DFT results

formula, symmetry, case, theory, remark, result, experiment
IrMnMoGe, #216, -, HSE, doubtful, net spin moment 0.51 μ_B/atom, -
Cu4Nb3, #139, -, MS-B86bl, -, formation energy per atom 0.14 eV atom⁻¹, -
PdV2Ta6, #71, -, HSE, -, calculated band gap 0.00 eV, -
Al3Cd4AgBa2, #115, -, DFT-LDA, -, formation energy per atom -0.24 eV atom⁻¹, -
Al2GaInBSb5, #8, -, mBJ, -, calculated band gap 0.51 eV, -
ordered In0.8Ga0.2As, #82, using the In4GaP5 cell parameters, GGA-PBEsol, -, Hill shear modulus 28.55 GPa; Hill-averaged Young's modulus 77.72 GPa; stiffness matrix element C11 124.4 GPa; stiffness matrix element C12 73.57 GPa; stiffness matrix element C13 81.83 GPa, -
Pb2SnS3, Pmmn, +0.5% biaxial strain in the (001) plane, rMS-RPBEl, -, E_strained − E_unstrained 0.454 meV per atom; ⟨σ∥⟩ (tension positive) 0.611 GPa, -
RuNb7, #229, "+4.5% strain along the [001] axis, no transverse cell relaxation", AM05, -, DOS within ~0.2 eV of EF 1.153 states/eV per atom, -
Ni3Al, Cmmm, -, HSE03, -, DOS within ~0.2 eV of EF 0.481 states/eV per atom; Hill shear modulus 71.24 GPa; Hill-averaged Young's modulus 190.0 GPa; energy relative to the Pm-3m phase 159.6 meV per atom; νH 0.333; isotropic aggregate VP 6.111 km/s, "Ni3Al (L1_2, Pm-3m): shear modulus = 77.8 GPa, Young's modulus = 203.1 GPa, Poisson's ratio = 0.3"
CaCuO2, Pmmn, -, HSE06+BSE, -, lowest direct exciton binding energy 2.728 eV, -
Re2GaC, P63/mmc, -, rSCAN, doubtful: it includes the strain energy of another functional's geometry, formation energy per atom 0.29 eV atom⁻¹, -
YLuO3, Pnma, -, GGA-PBEsol, -, electron effective mass m* 0.44 m0, -
hexagonal lanthanum(III) oxide, -, shear strain of +1.5% between the [1-100] and [0001] directions, GGA-PBEsol, -, calculated band gap 3.76 eV, unstrained La2O3 (P-3m1): band gap = 5.4 eV
Zn2BeMgTe4, #156, -, GGA-PBEsol, without LO-TO splitting, top zone-centre optical mode 459 cm^-1, -
ordered Cd0.2Zn0.8S0.6Se0.4, #119, -, r²SCAN, -, mean atomic volume 21.8 Å³/atom, -
Pd2ZrBaSb2, #164, -, vdW-DF-cx, doubtful: it includes the strain energy of another functional's geometry, formation energy per atom -0.89 eV atom⁻¹, -
B2 GaRu, #221, ε_biax = +1.5% in the (001) plane, TM, -, mean atomic volume 13.7 Å³/atom, unstrained GaRu (Pm-3m): volume = 13.64 Å³/atom (diffraction)
MoN, Pm-3m, -, WC, -, DOS within ~0.2 eV of EF 0.399 states/eV per atom, -
ordered SrYO2I0.5Br0.5, #99, -, HSE, -, calculated minimum direct band gap 3.960 eV, -
germanium(IV) sulfide, #137, pressurized to 2 GPa, mTASK, -, electron effective mass m* 0.29 m0, -
MgMoF6, Fm-3m, -, SCAN, doubtful: it includes the strain energy of another functional's geometry, formation energy per atom -3.09 eV atom⁻¹, -
GaFe2Ti, #123, -, GGA-PBEsol, -, bulk modulus 203 GPa, -
Pt3GeS4, #25, -, GGA-PBEsol, -, DOS within ~0.2 eV of EF 0.489 states/eV per atom, -
TiNbAlC, P-6m2, -, rSCAN, doubtful: it includes the strain energy of another functional's geometry, energy difference ΔE with respect to the P-3m1 arrangement having 0% dissimilar-atom pairs 3.087 meV per atom, -
ordered Be2MgSe0.5Te2.5, #8, pressurized to 2 GPa, r²SCAN, -, mean atomic volume 24.2 Å³/atom, -
RuLuBa2O6, #225, Fm-3m starting geometry, GGA-PBEsol, -, largest atomic spin magnetic moment 1.838 μB, "ordered moment = 2.06 μB (powder, for Ru, neutron diffraction)"
Sc2ZnAg2S5, #8, -, r²SCAN, doubtful, electron effective mass m* 2.59 m0, -
PbCu7, #139, -, MACE-MPA-0 (machine-learned potential), -, formation energy per atom 0.14 eV atom⁻¹, -
Y2Zn17, R-3m, -, MS-B86bl, -, DOS within ~0.4 eV of EF 0.229 states/eV per atom, -
BaFeSO6, P312, -, mBEEF, -, largest atomic spin magnetic moment 1.712 μB, -
MoTa, #227, -, DFT-LDA, -, νH 0.360; isotropic aggregate VP 5.040 km/s; polycrystalline transverse sound velocity 2.355 km/s; Debye temperature ΘD from the average sound velocity 312.9 K, -
FeCsI3, #194, FM state, HISS, -, calculated band gap 3.80 eV, -